[HSE06 hybrid DFT] AgSeO3 (P21/m), (001)-plane biaxial strain: +1.5%: unit cell dimension a = 5.501 angstrom, unit cell dimension b = 7.119 angstrom, c-axis length = 6.770 angstrom, mass density = 6.018 g/cm^3, average nearest-neighbor distance ⟨dNN⟩ = 1.846 angstrom, minimum first-shell coordination distance d_min of O = 1.641 angstrom
[r2SCAN meta-GGA] GaAl3N4 (P3m1): unit cell dimension a = 3.125 angstrom, c-axis length = 10.07 angstrom, mass density = 4.028 g/cm^3, average nearest-neighbor distance ⟨dNN⟩ = 1.899 angstrom, minimum first-shell coordination distance d_min of Ga = 1.925 angstrom, maximum distance from Ga to its first-shell neighbors = 1.970 angstrom
[r2SCAN meta-GGA] MgHgTe2 (P3m1), at 4 GPa: unit cell dimension a = 4.487 angstrom, c-axis length = 7.303 angstrom, mass density = 6.261 g/cm^3, average nearest-neighbor distance ⟨dNN⟩ = 2.733 angstrom, minimum first-shell coordination distance d_min of Hg = 2.773 angstrom, maximum distance from Hg to its first-shell neighbors = 2.775 angstrom
[HSE06 hybrid DFT] double perovskite tricalcium tungstate, (100)-plane biaxial strain: +1.2%: unit cell dimension a = 5.512 angstrom, unit cell dimension b = 5.877 angstrom, c-axis length = 9.828 angstrom, mass density = 5.088 g/cm^3, average nearest-neighbor distance ⟨dNN⟩ = 2.040 angstrom, minimum first-shell coordination distance d_min of Ca = 2.291 angstrom; vs measured: Ca3WO6 (P21/c): a = 5.54, b = 5.79 Å (powder XRD, on the paper's own axes)
[r2SCAN meta-GGA] Ga2Al2PAs3 (Fmm2), +1.5% biaxial strain in the (001) plane: unit cell dimension a = 8.071 angstrom, unit cell dimension b = 8.071 angstrom, c-axis length = 11.08 angstrom, mass density = 4.135 g/cm^3, average nearest-neighbor distance ⟨dNN⟩ = 2.420 angstrom, minimum first-shell coordination distance d_min of P = 2.392 angstrom
[r2SCAN meta-GGA] La2AgAuIn2Ga4 (C2), (001)-plane biaxial strain: +0.8%: unit cell dimension a = 6.285 angstrom, unit cell dimension b = 11.44 angstrom, c-axis length = 6.232 angstrom, mass density = 8.091 g/cm^3, average nearest-neighbor distance ⟨dNN⟩ = 2.736 angstrom, minimum first-shell coordination distance d_min of Au = 2.503 angstrom
[HSE06 hybrid DFT] bridgmanite (magnesium metasilicate) (Pnma): unit cell dimension a = 4.923 angstrom, unit cell dimension b = 6.888 angstrom, c-axis length = 4.768 angstrom, mass density = 4.125 g/cm^3, average nearest-neighbor distance ⟨dNN⟩ = 1.831 angstrom; vs measured: a = 4.929, b = 6.9, c = 4.779 Å (diffraction, on the paper's own axes), density = 4107 kg/m³, or 4.107 g/cm³ (perovskite, 290 K, high-pressure phase, value at zero pressure)
[r2SCAN meta-GGA] Al2O3 (R3m), +1.5% biaxial strain in the (0001) plane: unit cell dimension a = 3.047 angstrom, c-axis length = 17.19 angstrom, mass density = 3.674 g/cm^3, average nearest-neighbor distance ⟨dNN⟩ = 1.873 angstrom, minimum first-shell coordination distance d_min of Al = 1.760 angstrom, maximum distance from Al to its first-shell neighbors = 2.003 angstrom; vs measured: unstrained Al2O3 (phase not stated): density = 4 g/cm³ (300 K)
[r2SCAN meta-GGA] ZrAgInSn (Pmmm): unit cell dimension a = 4.176 angstrom, unit cell dimension b = 4.393 angstrom, c-axis length = 4.573 angstrom, mass density = 8.562 g/cm^3, average nearest-neighbor distance ⟨dNN⟩ = 3.031 angstrom
[HSE06 hybrid DFT] NaLa2TaO6 (P21/c): unit cell dimension a = 5.684 angstrom, unit cell dimension b = 5.972 angstrom, c-axis length = 9.903 angstrom, mass density = 6.894 g/cm^3, average nearest-neighbor distance ⟨dNN⟩ = 2.096 angstrom, conventional unit cell angle β = 124.1 deg
[GGA-PBEsol] Mg4Cd2TeSe5 (P1), +2% uniaxial deformation along [001]: unit cell dimension a = 7.434 angstrom, unit cell dimension b = 7.373 angstrom, c-axis length = 7.578 angstrom, mass density = 4.176 g/cm^3, average nearest-neighbor distance ⟨dNN⟩ = 2.600 angstrom, minimum first-shell coordination distance d_min of Mg = 2.563 angstrom
[r²SCAN+rVV10] 2H-molybdenum ditelluride (P63/mmc), (0001)-plane biaxial strain: -1%: unit cell dimension a = 3.511 angstrom, c-axis length = 14.28 angstrom, mass density = 7.651 g/cm^3, average nearest-neighbor distance ⟨dNN⟩ = 2.717 angstrom, minimum first-shell coordination distance d_min of Te = 2.717 angstrom, maximum distance from Te to its first-shell neighbors = 2.717 angstrom; vs measured: unstrained MoTe2 (2H, P63/mmc): a = 3.519, c = 13.964 Å (slightly Te-deficient, MoTe2-x with x 0.01 to 0.1); unstrained MoTe2 (hexagonal, P63/mmc): density = 7.7 g/cm³ (298 K)
[HSE06 hybrid DFT] HgZn3Te4 (Amm2): unit cell dimension a = 4.422 angstrom, unit cell dimension b = 8.843 angstrom, c-axis length = 12.49 angstrom, mass density = 6.166 g/cm^3, average nearest-neighbor distance ⟨dNN⟩ = 2.683 angstrom
[HSE06+D3] ZrS2Br2 (C2/m), (001)-plane biaxial strain: +2%: unit cell dimension a = 6.888 angstrom, unit cell dimension b = 12.29 angstrom, c-axis length = 7.107 angstrom, mass density = 3.732 g/cm^3, average nearest-neighbor distance ⟨dNN⟩ = 2.427 angstrom, minimum first-shell coordination distance d_min of S = 2.038 angstrom
[r2SCAN meta-GGA] Sc2SnSb (R-3m): unit cell dimension a = 4.009 angstrom, c-axis length = 21.95 angstrom, mass density = 5.387 g/cm^3, average nearest-neighbor distance ⟨dNN⟩ = 2.926 angstrom
[r2SCAN meta-GGA] La2RhSe (R-3m): unit cell dimension a = 4.182 angstrom, c-axis length = 22.01 angstrom, mass density = 6.869 g/cm^3, average nearest-neighbor distance ⟨dNN⟩ = 2.981 angstrom
[r²SCAN+D3(BJ)] SrBi2O4 (C2/m), (100)-plane biaxial strain: +0.75%: unit cell dimension a = 19.21 angstrom, unit cell dimension b = 4.361 angstrom, c-axis length = 6.076 angstrom, mass density = 7.453 g/cm^3, average nearest-neighbor distance ⟨dNN⟩ = 2.124 angstrom, minimum first-shell coordination distance d_min of Bi = 2.008 angstrom; vs measured: SrBi2O4 (C2/m): a = 19.301, b = 4.356, c = 6.105 Å (X-ray powder diffraction, on the paper's own axes); unstrained SrBi2O4 (C2/m): density = 7.392 g/cm³ (from XRD lattice parameters)
[r2SCAN meta-GGA] Ag2HgI4 (silver tetraiodomercurate) (P-42m): unit cell dimension a = 6.499 angstrom, c-axis length = 6.371 angstrom, mass density = 5.701 g/cm^3, average nearest-neighbor distance ⟨dNN⟩ = 2.843 angstrom; vs measured: a = 6.34, c = 6.34 Å (diffraction); Ag2HgI4 (α (tetragonal)): density = 6.02 g/cm³
[r2SCAN meta-GGA] ε-titanium monoxide: unit cell dimension a = 4.979 angstrom, c-axis length = 2.867 angstrom, mass density = 5.169 g/cm^3, average nearest-neighbor distance ⟨dNN⟩ = 2.008 angstrom; vs measured: a = 4.994, c = 2.877 Å (single crystal, X-ray diffraction); TiO (phase not stated): density = 4.95 g/cm³ (298 K)
[r2SCAN meta-GGA] spinel cadmium indate: unit cell dimension a = 9.201 angstrom, mass density = 6.925 g/cm^3, average nearest-neighbor distance ⟨dNN⟩ = 2.188 angstrom, Cd–neighbour distance averaged over the 4 closest atoms = 2.201 angstrom; vs measured: a = 9.167 Å (spinel), density = 6.92 g/cm³ (spinel, powder)
[r2SCAN meta-GGA] CdHe2TiF6 (Fm-3m): unit cell dimension a = 8.177 angstrom, mass density = 3.429 g/cm^3, average nearest-neighbor distance ⟨dNN⟩ = 2.110 angstrom
[r²SCAN+rVV10] Sn3Ge2S10 (P-3m1): unit cell dimension a = 3.564 angstrom, c-axis length = 29.67 angstrom, mass density = 4.181 g/cm^3, average nearest-neighbor distance ⟨dNN⟩ = 2.510 angstrom, minimum first-shell coordination distance d_min of S = 2.457 angstrom, maximum distance from S to its first-shell neighbors = 2.545 angstrom
[r2SCAN meta-GGA] Mg4SSe2Te (P-4m2), -1.6% uniaxial deformation along [110]: unit cell dimension a = 4.245 angstrom, c-axis length = 11.96 angstrom, mass density = 3.197 g/cm^3, average nearest-neighbor distance ⟨dNN⟩ = 2.566 angstrom, minimum first-shell coordination distance d_min of Se = 2.577 angstrom, maximum distance from Se to its first-shell neighbors = 2.585 angstrom
[HSE06 hybrid DFT] Pb3ZnSTe3 (Amm2): unit cell dimension a = 4.437 angstrom, unit cell dimension b = 11.86 angstrom, c-axis length = 9.869 angstrom, mass density = 7.045 g/cm^3, average nearest-neighbor distance ⟨dNN⟩ = 2.753 angstrom, average Te nearest-neighbor distance = 2.722 angstrom